[HSE06] cubic BiLi3: theoretical band gap = 0.83 eV [experiment: band gap 0.7 eV (thermal gap)]
[rSCAN] AgCrTe2 (space group P-3m1) (remark: doubtful: it includes the strain energy of another functional's geometry): ΔH_f = -0.25 eV atom⁻¹
[PBE] W2O3S3 (space group Cmm2, no. 35), at 1 GPa (remark: doubtful): DOS near E_F (about ±0.2 eV) = 0.114 states/eV per atom
[SevenNet-l3i5 (machine-learned potential)] ZnSiS3 (space group Cc, no. 9), +1.5% uniaxial strain along [001]: elastic strain energy = 0.974 meV/atom, σ (uniaxial, tension positive) = 0.963 GPa
[PET-OMAD-S (machine-learned potential)] Cd4HgS4Se (space group I-4m2, no. 119): C44 = 22.92 GPa
[r2SCAN] α-NaOH, started as P21/m: volume per atom = 10.3 Å3/atom [experiment: NaOH (P21/m): volume 10.98 Å³/atom (diffraction)]
[SCAN] ordered Si0.5Ge0.5 (space group P3m1, no. 156): theoretical direct band gap = 0.749 eV
[PBEsol] brunogeierite (GeFe2O4), no spin: a-axis lattice constant = 8.190 Å, density = 6.004 g cm⁻³, avg. NN distance r_NN = 1.946 Å [experiment: GeFe2O4 (spinel, Fd-3m): a = 8.408 Å (X-ray powder diffraction); GeFe2O4 (brunogeierite, Fd-3m): density 5.51 g/cm³ (calculated from X-ray cell)]
[HSE06@PBE] Ge2HfN4 (space group Pm, no. 6): theoretical direct band gap = 2.808 eV
[PET-MAD-S 1.6 (machine-learned potential)] ordered Hf0.5Zr0.5O2 (space group P2_1/m, no. 11), -0.5% biaxial strain in the (010) plane: volume per atom = 11.1 Å3/atom
[HSE06@PBE] Zn4SSe2Te (space group P3m1, no. 156): theoretical band gap = 1.22 eV
[PET-OMat-S (machine-learned potential)] NbTiSiGe (space group Pmmm, no. 47), +2% uniaxial strain along [001]: volume per atom = 16.2 Å3/atom
[r2SCAN] PtIrGe2 (space group Pmn2_1, no. 31), +1.6% biaxial strain in the (001) plane: a-axis lattice constant = 3.741 Å, b lattice parameter = 5.640 Å, unit cell dimension c = 6.138 Å, density = 13.66 g cm⁻³, avg. NN distance r_NN = 2.479 Å, shortest center-to-vertex distance in the Ir coordination polyhedron = 2.493 Å
[LAK] Li2Bi2Se3S (space group Imm2): m_e* = 0.11 m0
[PBEsol+D3(BJ)] cubic CsO4Cl: lowest zone-centre optic mode frequency (negative when imaginary) = 79.34 cm-1
[PBEsol] Mo3Se5S, atomically thin sheet, +0.75% biaxial strain in its plane: theoretical band gap = 1.42 eV
[LDA] Al3YN4 (space group P3m1, no. 156): volume per atom = 11.8 Å3/atom
[PBE] NbVLi2O6 (space group R3, no. 146): theoretical direct band gap = 2.674 eV
[revPBE] Ga2Al2SnO8 (space group C2/m), +3% uniaxial strain along [001]: volume per atom = 11.8 Å3/atom
[MACE-MPA-0 (machine-learned potential)] AlIn2P3 (space group P3m1, no. 156): ΔH_f = -0.34 eV atom⁻¹
[PET-OMat-S (machine-learned potential)] Co7Ir3 (space group P3m1, no. 156), at 5 GPa: volume per atom = 12.0 Å3/atom
[PET-OMAD-S (machine-learned potential)] Ag5CuSn2 (space group Pmm2), -3% biaxial strain in the (100) plane: volume per atom = 17.0 Å3/atom
[PBE] CsICl2 (space group R-3m), +4.5% shear strain between [0001] and [1-100] (remark: without LO-TO splitting): ω_max(Γ) = 251 cm-1
[PET-MAD-S 1.6+D3(BJ) (machine-learned potential)] ordered MoSe1.5Te0.5 (space group Imm2, no. 44), +0.75% biaxial strain in the (010) plane: volume per atom = 22.1 Å3/atom
[PET-OMat-S (machine-learned potential)] Pt2Co2SiGe (space group P3m1, no. 156): lowest zone-centre optic mode frequency (negative when imaginary) = 91.62 cm-1
[PBEsol] IrTi3Si4 (space group Pm, no. 6): volume per atom = 14.1 Å3/atom
[MACE-MPA-0 (machine-learned potential)] Ga2Al3YN6 (space group P3m1, no. 156): C44 = 116.5 GPa, polycrystalline Poisson's ratio ν (Hill average) = 0.258, longitudinal wave speed c_L in a polycrystal = 8.171 km s⁻¹, S-wave velocity of the polycrystalline material = 4.665 km s⁻¹, elastic-constant Debye temperature T_D = 720.3 K
[LDA] Al: volume per atom = 15.6 Å3/atom [experiment: volume 16.41 Å³/atom (diffraction)]
[PBE+U] rutile (TiO2), -1.6% uniaxial strain along [001]: volume per atom = 10.9 Å3/atom [experiment: unstrained TiO2 (P42/mnm): volume 10.39 Å³/atom (300 K, diffraction)]
[PBEsol] ordered Ge0.5Si2.5N4 (space group R-3m, no. 166), +1.5% biaxial strain in the (0001) plane, other dimensions held: theoretical band gap = 2.16 eV
[CHGNet 0.3.0 (machine-learned potential)] GaAlN2 (space group Cm), -3.6% biaxial strain in the (100) plane: volume per atom = 10.7 Å3/atom
[LAK] ordered CdSe0.5Te0.5 (space group P3m1, no. 156): theoretical direct band gap = 0.969 eV